Task: estimate the DFT (PBEsol) result for CaCdBa2Se4 (P2/m, no. 10) (remark: without LO-TO splitting).
Answer: ω_max(Γ) 204 cm^-1

Task: estimate the r2SCAN+D3(BJ)-ATM result for KNa2ZnH5 (Immm) (-0.5% biaxial strain in the (001) plane) (remark: without LO-TO splitting).
Answer: ω_max(Γ) 1332 cm^-1

Task: estimate the HSE06 hybrid DFT result for RuP4 (ruthenium tetraphosphide) (C2221, no. 20) (remark: without LO-TO splitting).
Answer: ω_max(Γ) 546 cm^-1

Q: What does DFT (PBEsol) give for wolframite-type magnesium wolframate ((001) biaxial strain, ε = +1%) (remark: without LO-TO splitting)?
A: The ω_max(Γ) is 893 cm^-1.
In experiments on unstrained MgWO4 (P2/c), the highest zone-centre phonon is 917 cm⁻¹ (Raman spectroscopy).